Calculated properties

Q: What does r2SCAN0+SOC give for MgHgZn₂Se₄ [R3m] (in the MgHgZn₂S₄ lattice)?
A: The theoretical electronic band gap is 2.48 eV.

Q: What does HSE06 give for Zn3SeTe2 [Imm2]?
A: The theoretical electronic band gap is 2.05 eV.

Q: What does ωB97X give for FrYSe2 [R-3m]?
A: The theoretical electronic band gap is 7.05 eV.

Q: What does HSE06+D3(BJ) give for 4H-tin(IV) sulfide (P = 6 GPa)?
A: The theoretical electronic band gap is 1.65 eV.
In experiments on SnS2 (4-layer polytype, P63mc) at ambient pressure, the band gap is 2.22 eV (optical absorption).

Q: What does HSE06 give for BeZnSn2As4 [I-42m]?
A: The theoretical electronic band gap is 0.80 eV.

Q: What does GFN1-xTB (tight binding) give for B₂NP [P4̄m2] (P = 8 GPa)?
A: The theoretical electronic band gap is 2.73 eV.

Task: estimate the HSE06 result for Co₂SbAsS₂ [P2₁].
Answer: theoretical electronic band gap 1.48 eV

Q: What does optB88-vdW give for Sc₄Y₃N₇ [R3m] (remark: doubtful: the gap is so narrow that the bands may be crossed or inverted)?
A: The theoretical electronic band gap is 0.04 eV.